Simulation summary

Mn$_2$CoNi (space group Cmmm, orthorhombic) / r2SCAN / density of states within about 0.2 eV of the Fermi level: 0.649 states/eV per atom / mean Fermi velocity: 3.663 10⁵ m/s / spin polarisation near the Fermi level: -48.32 % / largest spin moment on one atom: 3.442 μB
Ni3S (space group C2/m) / SCAN+rVV10 / density of states within about 0.2 eV of the Fermi level: 0.922 states/eV per atom
BaZnCd$_6$ (space group P4/mmm, tetragonal), +2% equibiaxial strain in (110), other strain components zero / r2SCAN / density of states within about 0.2 eV of the Fermi level: 0.467 states/eV per atom / energy relative to the unstrained cell: 6.103 meV/atom / mean in-plane stress, positive in tension: 1.781 GPa
HfCuGa2 (space group Cmcm) / HSE06 / density of states within about 0.2 eV of the Fermi level: 0.358 states/eV per atom
MoRh3Al2 (space group P4/mmm), +0.75% uniaxial strain along [001] / HSE06 (remark: doubtful: the average over energy may be far from the value at the Fermi level itself, and can even change the other way) / density of states within about 0.2 eV of the Fermi level: 0.194 states/eV per atom
Mn$_3$N$_2$ (space group I4/mmm, tetragonal), (001) in-plane biaxial strain of +1% / PBEsol (remark: not the ground state) / density of states within about 0.2 eV of the Fermi level: 0.703 states/eV per atom / spin polarisation near the Fermi level: -34.83 % / largest spin moment on one atom: 2.708 μB / magnetocrystalline anisotropy (positive for an easy axis): -0.189 meV/atom / magnetocrystalline anisotropy per volume (positive for an easy axis): -3.229 MJ/m³ / orbital moment of the most magnetic element: -0.001 μB; vs observed: unstrained Mn3N2 (I4/mmm): ordered moment = 3.4 μB (for Mn, 11 K, neutron powder diffraction)
NaCl-type NpP / MS-PBEl / density of states within about 0.2 eV of the Fermi level: 3.362 states/eV per atom / mean Fermi velocity: 0.822 10⁵ m/s / spin polarisation near the Fermi level: 91.40 % / largest spin moment on one atom: 3.566 μB; vs observed: ordered moment = 2.3 μB (NaCl type, for Np, larger of two moments in 3+3- structure)
V$_2$WSi$_6$ (space group C222, orthorhombic), -2% [001] uniaxial strain / rMS-RPBEl / density of states within about 0.2 eV of the Fermi level: 0.390 states/eV per atom
PdAuSb$_2$ (space group P$\bar{3}$m1, trigonal), at a pressure of 2 GPa / r2SCAN / density of states within about 0.2 eV of the Fermi level: 0.389 states/eV per atom / mean Fermi velocity: 8.047 10⁵ m/s
CuAl2-type Cr$_2$B, (001) in-plane biaxial strain of -2% / MS-PBEl / density of states within about 0.2 eV of the Fermi level: 0.709 states/eV per atom / energy relative to the unstrained cell: 13.74 meV/atom / mean in-plane stress, positive in tension: -12.19 GPa
HfWTi$_2$Si$_4$ (space group Pmm2, orthorhombic) / r2SCAN / density of states within about 0.2 eV of the Fermi level: 0.434 states/eV per atom
HfCu$_2$Zn (space group P4/mmm, tetragonal), in the unit cell of TiCu$_2$Zn / SCAN / density of states within about 0.2 eV of the Fermi level: 0.543 states/eV per atom / mean Fermi velocity: 6.329 10⁵ m/s
YCu$_2$GeP (space group I4mm, tetragonal) / HSE06 / density of states within about 0.2 eV of the Fermi level: 0.385 states/eV per atom
Ir3NiGe4 (space group Pm) / LDA / density of states within about 0.2 eV of the Fermi level: 0.354 states/eV per atom
Ir$_3$Co$_4$ (space group R3m, rhombohedral), uniaxial ε_[1$\bar{1}$00] = +2%, ε$_⊥$ = 0 / PBEsol / density of states within about 0.2 eV of the Fermi level: 1.204 states/eV per atom / spin polarisation near the Fermi level: -29.30 % / largest spin moment on one atom: 1.795 μB / energy relative to the unstrained cell: 8.334 meV/atom / uniaxial stress, positive in tension: 10.59 GPa
Rh7Tl (space group Fm-3m) / WC / density of states within about 0.2 eV of the Fermi level: 1.155 states/eV per atom